Computed values

Q: What does DFT-HSE06 give for DySb3S6 [P21/m] (remark: 4f levels left out)?
A: The calculated bandgap energy is 1.5 eV.

Q: What does DFT-HSE06 give for Yb2V2O7 [Fd-3m]?
A: The calculated bandgap energy is 2.0 eV.

Task: estimate the DD-RSH-CAM with spin-orbit coupling result for CuSi$_2$P$_3$ [No. 9].
Answer: calculated bandgap energy 0.9 eV

Q: What does DFT-HSE06 give for CaZn(CO$_3$)$_2$ [No. 148]?
A: The calculated bandgap energy is 6.2 eV.

Task: estimate the DFT-HSE06 result for LaGeBO$_5$ stillwellite [No. 144].
Answer: calculated bandgap energy 6.1 eV

Task: estimate the DD-r²SCANH result for TmCuTe$_2$ [No. 166] (remark: 4f levels left out).
Answer: calculated bandgap energy 2.1 eV

Task: estimate the DFT-HSE06 result for Ba$_2$YAlTe$_5$ [No. 36].
Answer: calculated bandgap energy 1.8 eV

Q: What does DFT-HSE06 give for MgAgAs-type TiPtGe?
A: The calculated bandgap energy is 1.6 eV.

Experiment gives ScNbO4 (P2/c) a band gap of 4.8 eV (monoclinic wolframite-type, powder, UV-vis diffuse reflectance).
Q: What does DFT-HSE06 give for wolframite-type ScNbO$_4$?
A: The calculated bandgap energy is 5.1 eV.

Task: estimate the DFT-r2SCAN result for La$_2$Y$_2$Rh$_3$ [No. 12].
Answer: calculated bandgap energy 0.0 eV

Q: What does r²SCANh give for LiCaSb [Pnma]?
A: The calculated bandgap energy is 1.4 eV.

Q: What does r²SCAN+rVV10 give for Na$_3$Cd$_2$In$_9$ [No. 71]?
A: The calculated bandgap energy is 0.0 eV.